First-principles data

crystal; symmetry; case; theory; remark; result; observed
cesium thallium fluoride (CsTlF3); Pm-3m; -; PBE+D3(BJ); -; calculated band gap 0.00 eV; -
L10 AuCu; P4/mmm; +2% biaxial strain in the (001) plane; r²SCAN+D4; -; "density of states within about 0.2 eV of the Fermi level 0.293 states/eV per atom; mean Fermi velocity 12.22 10⁵ m/s"; -
ordered NbS1.5Se0.5; R3m; -; PBE+D3(BJ); -; density of states within about 0.2 eV of the Fermi level 0.877 states/eV per atom; -
CuAu-I-type GaSb0.5As0.5; -; -; PET-OMAD-S (machine-learned potential); -; volume 25.5 Å³ per atom; -
barium strontium manganese oxide (BaSrMn2O6); P4/mmm; -; DFT (PBEsol); not the ground state; magnetic moment 0.60 μB per atom; -
scandium aluminum nitride (ScAl5N6); C2/m; +2% uniaxial strain parallel to [010]; LDA (VWN); -; hole mass (harmonic mean over directions) 0.584 m_e; -
TaRuCo2; P4/mmm; -; DFT (r2SCAN); -; volume 12.8 Å³ per atom; -
Ti; Im-3m; -; DFT (PBE); -; volume 17.2 Å³ per atom; volume 17.68 Å³/atom (298 K, diffraction)